Computed values

Task: estimate the PET-OMat-S+D3(BJ) (machine-learned potential) result for GdScAlN3 (Imm2).
Answer: volume per atom 11.7 Å³/atom

Task: estimate the RPBE result for In3Bi (Fm-3m).
Answer: volume per atom 30.5 Å³/atom

Q: What does GGA-PBEsol give for hexagonal NbHfN$_{2}$ (No. 187)?
A: The volume per atom is 11.1 Å³/atom.

Task: estimate the MACE-MPA-0 (machine-learned potential) result for tetragonal Co$_{3}$RhFe$_{4}$ (No. 123) (biaxially strained by -3.6% in the (001) plane).
Answer: volume per atom 12.0 Å³/atom

Q: What does PET-OMat-S+D3(BJ) (machine-learned potential) give for GaN (gallium mononitride) (biaxially strained by -0.75% in the (0001) plane)?
A: The volume per atom is 11.4 Å³/atom.
Experiment gives unstrained GaN (P63mc) a volume of 11.52 Å³/atom (diffraction).

Task: estimate the GGA-PBE result for TaNbP2 (Imm2).
Answer: volume per atom 15.9 Å³/atom

Task: estimate the PET-MAD-S 1.6 (machine-learned potential) result for HfGeO4 (I41/a).
Answer: volume per atom 10.3 Å³/atom
In the lab, it shows a volume of 10.34 Å³/atom (diffraction).

Task: estimate the GGA-PBEsol result for monoclinic AlGaInN$_{3}$ (No. 8) (biaxially strained by -0.5% in the (001) plane).
Answer: volume per atom 12.2 Å³/atom